Calculated properties

| crystal | space group | theory | remark | result | measured |
|---|---|---|---|---|---|
| Gd20O23(O2)7 | C2/m | HSE06 | - | calculated energy band gap 4.7 eV | - |
| Li2Al2TiSi3O12 | P21 | r²SCAN | - | signed distance to the hull of all other phases (positive above) 46 meV per atom; atomization energy per atom 6.19 eV/atom | - |
| Sb(SO4)F3 | P213 | r2SCAN+rVV10 | - | incompressibility 7 GPa | - |
| ZrOs2Si2 | Pbca | RPBE | −0.76 eV on another face | adsorption energy of atomic hydrogen at the GGA-RPBE level -0.40 eV | - |
| Gd2RuO6 | P212121 | r²SCAN | - | density ρ 7.13 g/cm^3; signed distance to the hull of all other phases (positive above) 35 meV per atom; atomization energy per atom 6.02 eV/atom | - |
| BiSeS | Cmc21 | vdW-DF-cx | - | density ρ 6.84 g/cm^3 | - |
| ZnGeP2 (zinc germanium phosphide) | P-4m2 | DD-RSH-CAM with spin-orbit coupling | - | calculated energy band gap 0.9 eV | ZnGeP2 (I-42d): band gap = 2.0 eV (single crystal, absorption edge and electroreflectance) |
| (21-31)-oriented LaRu3B2 surface | P6/mmm | r²SCAN | - | workfunction 3.5 eV | - |
| Lu15RuW8O48 | P2 | r²SCAN | - | incompressibility 178 GPa | - |
| Nb3Hg | P4/nmm | r²SCAN | - | shear modulus G 28 GPa; Young's modulus (Y) 80 GPa | - |
| SiN (silicon mononitride) | Pbca | DD-r2SCANH | - | offset of the lowest direct gap above the band gap computed with DD-r²SCANH 0.00 eV | - |
| In2W2O7 | P21/c | r2SCAN+U+rVV10 | - | volume per atom 15 A^3/atom | - |